Simulation summary

We ran r2SCAN+rVV10 on Eu2HgTl intermetallic in No. 225 and found that its E_f is -0.61 eV/atom.
We ran r2SCAN+rVV10 on AgScO2 (silver scandium oxide) in No. 194 and found that its mean atomic volume is 13.6 Å³/atom.
We ran r²SCAN on Sr5Au2O8 in I4/mmm and found that its bulk modulus is 102 GPa.
We ran r²SCAN on Pd4GaSi in Pmc21 and found that its bulk modulus is 165 GPa.
We ran DD-r2SCANH with spin-orbit coupling on InAlSb2 (indium aluminum antimonide) in No. 115 and found that its theoretical band gap is 1.13 eV.
We ran r2SCAN+rVV10 on tritin tetroxide in No. 14 and found that its E_f is -1.65 eV/atom.
We ran r²SCAN on a (101)-oriented surface of La2SnTe (lanthanum tin telluride) in No. 141 and found that its E_vac − E_F is 3.31 eV.
When RuB2 in Pmmn is calculated with r²SCAN, the mean atomic volume is 9.0 Å³/atom. Measurements on RuB2 (Pmmn) find a volume of 8.97 Å³/atom (diffraction).
We ran RPBE on a (101)-oriented surface of Cu6ZnAl3 intermetallic in No. 11 and found that its RPBE adsorption energy of Cl is -0.508 eV.
When α-sodium metavanadate(31-1) is calculated with r2SCAN+rVV10, the E_surf is 0.60 J m⁻².
We ran RPBE on a (001)-oriented surface of W2Mo intermetallic in No. 69 (slab: large) and found that its RPBE adsorption energy of F is -1.08 eV.
When MgIrB (magnesium iridium boride) in No. 180 is calculated with r2SCAN+rVV10, the total magnetic moment per atom is 0.00 μB/atom.
When NaGeP in No. 186 is calculated with HSE, the theoretical band gap is 1.10 eV.
We ran r²SCAN on La2SnO5 (lanthanum tin oxide) in No. 62 and found that its mean surface energy of the equilibrium morphology is 0.91 J m⁻², its Wulff area fraction of the main facet family is 53 %, its Wulff shape flatness is 1.2, its Wulff shape elongation is 1.221, its Wadell sphericity of the Wulff polyhedron is 0.88 and its formation energy E_f of 5 nm NPs is -2.910 eV/atom.
We ran r²SCAN on KNa3Li12Si4O16 in No. 87 and found that its total magnetic moment per atom is 0.00 μB/atom.
When Sc2BiSe (scandium bismuth selenide) in No. 187 is calculated with r2SCAN+rVV10, the mean surface energy of the equilibrium morphology is 0.98 J m⁻², the Wulff area fraction of the main facet family is 36 %, the Wulff shape flatness is 1, the Wulff shape elongation is 1.06, the Wadell sphericity of the Wulff polyhedron is 0.95 and the formation energy E_f of 5 nm NPs is -1.116 eV/atom.
When Hf4FeSn2 intermetallic in No. 140 is calculated with r²SCAN, the density is 10.88 g/cm³, the E_hull (compound itself excluded from the hull) is 141 meV per atom, the atomization energy per atom is 5.48 eV/atom and the density of states at the Fermi level is 0.50 per eV per atom.
We ran r²SCAN on Ga2SnTe (gallium tin telluride) in No. 122 and found that its density is 5.33 g/cm³, its E_hull (compound itself excluded from the hull) is 36 meV per atom and its atomization energy per atom is 2.98 eV/atom.
We ran HSE on vacancy-ordered double perovskite cesium hafnium iodide and found that its theoretical minimum direct band gap is 3.05 eV and its theoretical energy gap including spin-orbit interaction is 2.79 eV.
We ran r²SCAN on the (02-1) surface of Ni7PdSi8 in P-1 (no spin) and found that its E_surf is 1.82 J m⁻².
We ran DD-r2SCANH with spin-orbit coupling on CuCdGaS3 (copper cadmium gallium sulfide) in No. 20 and found that its DD-r²SCANH direct–fundamental gap difference E_g,dir − E_g is 0.00 eV.
We ran r²SCAN on CsCl-type RhIn(221) and found that its E_surf is 1.41 J m⁻².
When orthorhombic MgGeN2 in Pna21 is calculated with G0W0 from r2SCAN, the theoretical G₀W₀ gap is 4.63 eV. As measured, MgGeN2 (Pna21) has a band gap of 4.28 eV (film, optical transmittance).
We ran DD-r2SCANH with spin-orbit coupling on KCu2VSe4 (potassium copper vanadium selenide) in No. 40 and found that its DD-r²SCANH direct–fundamental gap difference E_g,dir − E_g is 0.05 eV.
We ran the study of doping limits (r2SCAN, against HSE06's band edges) on monoclinic strontium zinc tungstate and found that its n-type dopability limit below the conduction-band minimum (CBM) is 0.49 eV and its p-type doping limit above the VBM is 1.61 eV.
When Tl6Te3S in No. 14 is calculated with r²SCAN, the mean atomic volume is 38.5 Å³/atom.
When tetragonal pentamolybdenum trisilicide in No. 140 is calculated with GGA-PBEsol, the bulk modulus is 258 GPa. Experimentally, Mo5Si3 (I4/mcm) has a bulk modulus of 242 GPa (single crystal, average of single-crystal elastic constants).
When hardystonite (Ca2ZnSi2O7) is calculated with r²SCAN, the mean atomic volume is 12.7 Å³/atom. As measured, it has a volume of 12.80 Å³/atom (diffraction).
We ran r²SCAN on Ta4GaSi in I422 and found that its bulk modulus is 217 GPa.
We ran an optimally tuned hybrid with spin-orbit coupling on SrCu2O2 (strontium copper oxide) in No. 141 and found that its theoretical band gap is 3.66 eV. In the lab, SrCu2O2 (I41/amd) shows an optical gap of 3.3 eV (tetragonal, direct, approximate).
When Ga4GeAs2Te(101) in No. 121 is calculated with r2SCAN+rVV10, the E_surf is 0.87 J m⁻².
We ran r²SCAN on a (11-23)-oriented surface of Ac3Rh2 intermetallic in No. 167 and found that its E_vac − E_F is 2.89 eV.